First-principles data

Within r2SCAN meta-GGA, TiCuGe2 in P4/nmm is found to have a volume of 14.9 Å³ per atom.

Within r2SCAN+U, a substitutionally disordered alloy of Sr2V0.125Ti0.875O4 in I4/mmm is found to have a volume of 13.6 Å³ per atom.

Within r2SCAN meta-GGA, a substitutionally disordered alloy of Cu3As0.5Fe0.5S4 in I-42m is found to have a volume of 17.9 Å³ per atom.

In the lab, LaP2 (Cc) shows a volume of 22.77 Å³/atom (diffraction). LaP2 (lanthanum diphosphide) in Cc was studied in r2SCAN meta-GGA, where its volume equals 23.3 Å³ per atom.

Within r2SCAN+rVV10, a substitutionally disordered alloy of B0.75Ga0.25N in P63/mmc (remark: The cell didn't keep the structure that is given, since its atoms moved up to 1.3 Å from their sites, so its values are those of a distorted form) is found to have a volume of 10.0 Å³ per atom.

Within r2SCAN+U, a substitutionally disordered alloy of Fe0.5Ti1.5O3 in R-3c is found to have a volume of 10.7 Å³ per atom.

A random alloy of CuIn0.367Sc0.633O2 in R-3m was studied in r2SCAN meta-GGA, where its volume equals 13.1 Å³ per atom.

Within r2SCAN+U, a substitutionally disordered alloy of CaV1.5Sc0.5O4 in P21/c is found to have a volume of 10.9 Å³ per atom.

A random alloy of Sc0.5In0.5NbO4 in P2/c was studied in r2SCAN meta-GGA, where its volume equals 11.9 Å³ per atom.

A substitutionally disordered alloy of Sc3.875Al0.125C3 in I-43d was studied in r2SCAN meta-GGA, where its volume equals 13.3 Å³ per atom.

Within r2SCAN meta-GGA, a substitutionally disordered alloy of Ba2V0.5As1.5O7 in P-1 is found to have a volume of 16.6 Å³ per atom.

A substitutionally disordered alloy of Pt0.857Ir0.143S2 in P-3m1 was studied in r2SCAN+rVV10, where its volume equals 17.8 Å³ per atom.

Within r2SCAN meta-GGA, a substitutionally disordered alloy of LaSc0.25Rh0.75O3 in Pnma is found to have a volume of 12.7 Å³ per atom.

CoAl4B2O10 in P21/c was studied in r2SCAN+U, where its volume equals 8.3 Å³ per atom.

A random alloy of Si0.967W0.033C in F-43m was studied in r2SCAN meta-GGA, where its volume equals 10.5 Å³ per atom.

Measurements on La2Ti2O7 (P21) find a volume of 12.65 Å³/atom (diffraction). La2Ti2O7 in Cmc21 was studied in r2SCAN meta-GGA, where its volume equals 12.7 Å³ per atom.